Simulation summary

MACE-MPA-0 (machine-learned potential) run on monoclinic InGaS2Se (Cm, monoclinic), +2.25% biaxial (001) strain at constant perpendicular cell length finished: softest optical mode frequency at q = 0 (negative if unstable) = 28.58 1/cm
SevenNet-0 (machine-learned potential) run on tetragonal DyTi2Co2 (I4/mmm, tetragonal) (remark: doubtful: it relaxed to a cell whose proportions differ from the given one's by over 8%) finished: volume per atom = 17 Å3/atom
MACE-MPA-0 (machine-learned potential) run on Sn3Si5 (R3m), at 2 GPa finished: softest optical mode frequency at q = 0 (negative if unstable) = 48.51 1/cm
r2SCAN run on monoclinic ordered La2P0.5Sb0.5Bi (P2/m, monoclinic) finished: average distance d_avg from La to the 6 nearest atoms = 3.246 Å
LDA run on tetragonal LaIr2B2N (I4/mmm, tetragonal), +1.6% axial strain along [001] at fixed cross-section finished: electronic density of states near the Fermi level (within about 0.2 eV) = 0.204 states/eV per atom, energy relative to the unstrained structure = 3.572 meV/atom, longitudinal stress in uniaxial tension (+) or compression (−) = 5.896 GPa
PBEsol run on tetragonal CsAgMgTe2 (I-4m2, tetragonal), uniaxial [100] strain of -1.5% (remark: without LO-TO splitting) finished: highest-frequency Γ mode without LO–TO splitting = 255 1/cm
PBEsol run on Li2SrPbSb2 (P-3m1) (remark: doubtful) finished: direction-averaged optical dielectric constant = 25.57, orientationally averaged refractive index in the long-wavelength limit = 5.057
r2SCAN run on rhombohedral Sc3In2Al2N7 (R-3m, rhombohedral), under biaxial strain of -2% in the (0001) plane finished: energy relative to the unstrained structure = 14.60 meV/atom, avg. in-plane stress (+ = tension) = -11.17 GPa
PBEsol run on rhombohedral Al4C3 (R-3m, rhombohedral) finished: volume per atom = 11 Å3/atom; vs expt.: volume = 11.42 Å³/atom (diffraction)
PBEsol run on tetragonal Cu3MoAs2 (P-4m2, tetragonal) finished: B0 = 145 GPa
mTASK run on trigonal BaSr2TiSn2O9 (P3m1, trigonal) finished: calculated VBM–CBM gap = 4.3 eV
GAM run on orthorhombic CsRbAuBi (Ama2, orthorhombic) (remark: doubtful) finished: direction-averaged optical dielectric constant = 8.543, orientationally averaged refractive index in the long-wavelength limit = 2.923
Hartree-Fock run on CdAlPS (R3m) finished: calculated VBM–CBM gap = 8.9 eV
r2SCAN+D3(BJ) run on rhombohedral In3Ga4P6As (R3m, rhombohedral), under biaxial strain of -3% in the (0001) plane finished: volume per atom = 22 Å3/atom
PBEsol run on tetragonal VNi2Si2 (I4/mmm, tetragonal) (remark: without LO-TO splitting) finished: highest-frequency Γ mode without LO–TO splitting = 589 1/cm
PET-OMat-S (machine-learned potential) run on tetragonal SrAuIn2Ge (I4mm, tetragonal) finished: B0 = 52 GPa